First-principles data

Crystal  Symmetry  System  Method  Remark  top zone-centre optical mode [cm-1]  observed
8H-SiC  P63mc  -  r²SCAN  without LO-TO splitting  964  SiC (3-layer polytype, F-43m): highest zone-centre phonon = 795 cm⁻¹ (Raman)
zinc-blende InSb  -  pressure: 1 GPa  r²SCAN  without LO-TO splitting  180  InSb (F-43m) at ambient pressure: highest zone-centre phonon = 184.8 cm⁻¹
ZnGa2SnN4  Pmm2  -  GGA-PBEsol  without LO-TO splitting  673  -
AgAuPtY  I4̄m2  uniaxially strained by +1% along [001], zero transverse strain  PET-OMat-S (machine-learned potential)  without LO-TO splitting  179  -